DFT results

We ran PBEsol on BaSr3O4 in Amm2 (remark: doubtful: two programs disagree under PBEsol) and found that its atomic volume is 23.3 Å³ per atom.
We ran r2SCAN on SnGeTe4 in I-4 (remark: doubtful: it relaxed to a cell whose proportions differ from the given one's by over 8%) and found that its atomic volume is 38.1 Å³ per atom.
When V5Tl in Cmmm is calculated with PET-OMat-S (machine-learned potential), the atomic volume is 15.0 Å³ per atom.
When orthorhombic ordered Cu₂Zn₀.₅Cd₀.₅AlTe₄ in Amm2, #38 is calculated with PBEsol, the atomic volume is 27.2 Å³ per atom.
We ran vdW-DF3-opt1 on orthorhombic ScFe₂SiC in Cmcm, #63 and found that its atomic volume is 11.9 Å³ per atom.
When Ta10IrPd in P-1 is calculated with r2SCAN+SOC, the atomic volume is 17.3 Å³ per atom.
We ran PBEsol on tetragonal ordered ScHf₁.₅Zr₀.₅Zn₃ in I4mm, #107 and found that its atomic volume is 17.6 Å³ per atom.
When CoCu2 in P2/m is calculated with PBEsol, the atomic volume is 11.0 Å³ per atom.
We ran MACE-MPA-0 (machine-learned potential) on orthorhombic Ni₅Pd₃Cu₄Sn₄ in Pmmm, #47 and found that its atomic volume is 14.3 Å³ per atom.
We ran PBEsol on CoAgSb2 in P-3m1 and found that its atomic volume is 19.5 Å³ per atom.
When LaPd2ZnHg in F222 is calculated with r2SCAN, the atomic volume is 20.9 Å³ per atom.
When rhombohedral ordered Cd₀.₆Hg₀.₂Zn₀.₂S in R3m, #160 is calculated with Stillinger-Weber (force field), the atomic volume is 23.8 Å³ per atom.
When tetragonal V₅CoPt₄ in P4/mmm, #123 is calculated with PBEsol, the atomic volume is 13.3 Å³ per atom.
When β-arsenic telluride in R-3m, #166 is calculated with PET-MAD-S 1.6+D3(BJ) (machine-learned potential), the atomic volume is 28.3 Å³ per atom. When As2Te3 (C2/m) is measured, the volume is 28.35 Å³/atom (300 K, diffraction).
We ran HSE06+D3 on rhombohedral HfTeHI in R3m, #160 and found that its atomic volume is 22.4 Å³ per atom.
We ran PBEsol on tetragonal ordered Sr₀.₅Ca₀.₅AgF₄ in I422, #97 and found that its atomic volume is 14.4 Å³ per atom.
We ran PBEsol on trigonal ordered Sc₀.₂₅In₀.₂₅Al₀.₅N in P3m1, #156 and found that its atomic volume is 12.6 Å³ per atom.
We ran AM05 on Al2Ga2NPAs2 in C2 and found that its atomic volume is 18.8 Å³ per atom.
When ScPd2In2 in P-3m1 is calculated with PBEsol, the atomic volume is 19.4 Å³ per atom.
When rhombohedral ordered Zr₀.₅Ti₀.₅NiGe in R3m, #160 is calculated with MACE-MPA-0 (machine-learned potential), the atomic volume is 16.1 Å³ per atom.
We ran PBEsol on triclinic Zn₂Cd₄S₅Se in P1, #1 and found that its atomic volume is 23.2 Å³ per atom.
When hexagonal Ni₃In₂ in P6₃/mmc, #194 is calculated with r2SCAN, the atomic volume is 15.1 Å³ per atom.
When HfTaNb in Cm is calculated with PET-OMat-S (machine-learned potential), the atomic volume is 19.5 Å³ per atom.
We ran SevenNet-0 (machine-learned potential) on tetragonal Ti₃WCo₂ in P4/mmm, #123 and found that its atomic volume is 14.2 Å³ per atom.